DFT results

## LaSeO3F (space group P-1, No. 2), -3% uniaxial strain along [001]
hybrid DFT (HSE06) results
theoretical minimum direct band gap: 6.173 eV

## double perovskite Ba2ScSbO6, +2.25% biaxial strain in the (001) plane, other dimensions held
hybrid DFT (HSE06) results
theoretical minimum direct band gap: 4.949 eV
measured: unstrained Ba2ScSbO6 (Fm-3m): band gap 4.2 eV (powder, diffuse reflectance)

## ScAuGe (space group F-43m, No. 216), -1.6% uniaxial strain along [111]
DFT (PBEsol) results
theoretical minimum direct band gap: 0.832 eV

## LiBrF6 (space group R-3m, No. 166)
rMS-RPBEl results
theoretical minimum direct band gap: 3.737 eV

## Al3As2Sb (space group Imm2, No. 44), +3% biaxial strain in the (010) plane
M08-HX results
theoretical minimum direct band gap: 3.850 eV

## Mg4CdZnSe6 (space group P2/m, No. 10)
hybrid DFT (HSE06) results
theoretical minimum direct band gap: 1.792 eV

## Zn2AlBiO6 (space group R3, No. 146)
GLLB-SC results
theoretical minimum direct band gap: 2.524 eV

## Zn2PbSeS3 (space group Cm, No. 8)
evGW@r2SCAN results
theoretical minimum direct band gap: 1.720 eV

## AuAlSe2 (space group R-3m, No. 166)
M06-SX results
theoretical minimum direct band gap: 3.024 eV
directional harmonic mean hole mass ⟨1/m_h*⟩⁻¹: 0.472 m_e

## Ba2HfPdO6 (space group Fm-3m)
DD-RSH-CAM results
theoretical minimum direct band gap: 3.645 eV

## CSe2 (space group C2/c)
M06-SX results
theoretical minimum direct band gap: 2.883 eV

## Pb3SnS3Se (space group R3m, No. 160)
optB88-vdW results
theoretical minimum direct band gap: 0.223 eV

## zinc cyanamide (space group R-3m, No. 166)
hybrid DFT (HSE06) results
theoretical minimum direct band gap: 4.762 eV

## ZnHgSeTe (space group P3m1)
B1WC results
theoretical minimum direct band gap: 0.332 eV

## AlBNP (space group P3m1), -2% uniaxial strain along [1-100]
hybrid DFT (HSE06) results
theoretical minimum direct band gap: 2.172 eV

## Cd4ZnSeTe4 (space group I-4m2, No. 119)
SOGGA results
theoretical minimum direct band gap: 0.644 eV

## CsRb2Au3Sb2 (space group R-3m, No. 166), on the lattice of CsRb2Au3As2
MS0 results
theoretical minimum direct band gap: 1.207 eV

## GeSi3 (space group R3m), +0.8% biaxial strain in the (0001) plane
PBE0 results
theoretical minimum direct band gap: 2.292 eV

## MgCd2Hg2Te5 (space group R3m), -1% biaxial strain in the (0001) plane
B3LYP results
remark: doubtful: the k-mesh, or the interpolation on it, may be too coarse
theoretical minimum direct band gap: 1.165 eV

## stannous chloride (space group P212121, No. 19), on the lattice of GeCl2
hybrid DFT (HSE06) results
theoretical minimum direct band gap: 3.545 eV
measured: unstrained SnCl2 (Pnma): band gap 3.9 eV

## BiSbSTe2 (space group Cm), +2% uniaxial strain along [010], other dimensions held
HSE06+D3(BJ) results
theoretical minimum direct band gap: 0.751 eV

## Sr3Ca2Bi2O2 (space group P-4m2, No. 115)
vdW-DF3-opt2 results
theoretical minimum direct band gap: 0.589 eV

## magnesium boron nitride (space group P4/mmm, No. 123), -1.5% biaxial strain in the (001) plane
vdW-DF-cx results
theoretical minimum direct band gap: 0.524 eV

## CsRb2NbSe3Te (space group Cm, No. 8), +1% uniaxial strain along [010]
HISS results
theoretical minimum direct band gap: 2.930 eV
energy relative to the unstrained structure: 0.171 meV per atom
uniaxial stress (tension positive): 0.137 GPa